We ran r2SCAN meta-GGA on InNb16V15O80 (#8) and found that its theoretical VBM–CBM gap is 0.00 eV.
We ran an optimally tuned hybrid with spin-orbit coupling on Zn2InSbO6 (R3) and found that its theoretical VBM–CBM gap is 3.64 eV.
We ran r2SCAN meta-GGA on CdBe4Te5 (I-4m2) and found that its theoretical VBM–CBM gap is 2.17 eV.
When UOs2 (#194) is calculated with r2SCAN meta-GGA, the theoretical VBM–CBM gap is 0.00 eV.
When MgZnO2 (Pnma) is calculated with HSE06 hybrid DFT, the theoretical VBM–CBM gap is 2.98 eV. In the lab, Mg0.5Zn0.5O (alloy) shows a band gap of 4.5 eV (film).
When stibioclaudetite (SbAsO3) (P21/c) is calculated with HSE06 hybrid DFT, the theoretical VBM–CBM gap is 4.50 eV.
We ran HSE06 hybrid DFT on BaW2O6(TeO3) (#62) and found that its theoretical VBM–CBM gap is 4.26 eV.
When Lu2ZrO5 (#63) is calculated with HSE06 hybrid DFT, the theoretical VBM–CBM gap is 5.77 eV.
When Cs4CaBr6 (R-3c) is calculated with HSE06 hybrid DFT, the theoretical VBM–CBM gap is 5.55 eV.
When Tb4TeSe3 (P63/mmc) is calculated with r²SCAN+rVV10 (remark: 4f levels left out), the theoretical VBM–CBM gap is 0.00 eV.
We ran HSE06 hybrid DFT on Tl2BaO2 (R-3m) and found that its theoretical VBM–CBM gap is 2.37 eV.
We ran HSE06 hybrid DFT on ZrNbO4 (#12) and found that its theoretical VBM–CBM gap is 1.11 eV.
When kesterite Cu2ZnSnSe4 (I-4) is calculated with HSE06 hybrid DFT, the theoretical VBM–CBM gap is 0.81 eV. In the lab, it shows a band gap of 0.93 eV (tetragonal (kesterite or stannite), 300 K, spectroscopic ellipsometry).
When Ba7La16Cu4CoPt4O40 (#1) is calculated with r²SCAN+U, the theoretical VBM–CBM gap is 1.63 eV.
When Cs2SnSe3 (#12) is calculated with HSE06+D3, the theoretical VBM–CBM gap is 2.88 eV.
When Ag7CuTa4Nb4O24 (#107) is calculated with HSE06 hybrid DFT, the theoretical VBM–CBM gap is 1.76 eV.
When Ba2V2O7 (P-1) is calculated with HSE06 hybrid DFT, the theoretical VBM–CBM gap is 5.24 eV. When Ba2V2O7 (P-1) is measured, the band gap is 3.09 eV (powder, UV-visible absorption edge).
We ran r2SCAN meta-GGA on HfNiPb (#216) and found that its theoretical VBM–CBM gap is 0.36 eV.
We ran HSE06 hybrid DFT on cadmium orthogermanate (#148) and found that its theoretical VBM–CBM gap is 2.84 eV. Measurements on Cd2GeO4 (amorphous) find an optical gap of 3.4 eV.
We ran r²SCANh on La11YIn8Ga12O48 (#22) and found that its theoretical VBM–CBM gap is 4.39 eV.
When cubic spinel zinc gallate is calculated with DD-RSH-CAM with spin-orbit coupling, the theoretical VBM–CBM gap is 5.91 eV.
When Zn32O16TeS15 (#82) is calculated with r²SCANh, the theoretical VBM–CBM gap is 2.10 eV.
We ran HSE06 hybrid DFT on perovskite potassium magnesium trifluoride and found that its theoretical VBM–CBM gap is 9.46 eV.
When Ca7ZnF16 (#216) (spin-unpolarized) is calculated with PBE0, the theoretical VBM–CBM gap is 9.38 eV.
When La3Si2O (#65) is calculated with HSE06 hybrid DFT, the theoretical VBM–CBM gap is 0.00 eV.
We ran DD-r²SCANH with spin-orbit coupling on Ra5Nb4O15 (#164) and found that its theoretical VBM–CBM gap is 4.85 eV.
We ran r2SCAN meta-GGA on Y5Ta2O12 (#12) and found that its theoretical VBM–CBM gap is 0.00 eV.
When pyrochlore bismuth platinate is calculated with HSE06 hybrid DFT, the theoretical VBM–CBM gap is 2.09 eV.
When Ba6La2Ga4O15 (Cc) is calculated with HSE06 hybrid DFT, the theoretical VBM–CBM gap is 5.18 eV.
When Nb2Ga3Al3 (P-4m2) is calculated with r2SCAN meta-GGA, the theoretical VBM–CBM gap is 0.00 eV.
When cadmium diarsenide (#98) is calculated with r²SCAN+rVV10, the theoretical VBM–CBM gap is 0.61 eV. In experiments on it, the band gap is 1.0 eV (approximate value, crystalline).
When CsSbSe2 (P-1) is calculated with HSE06 hybrid DFT, the theoretical VBM–CBM gap is 2.32 eV.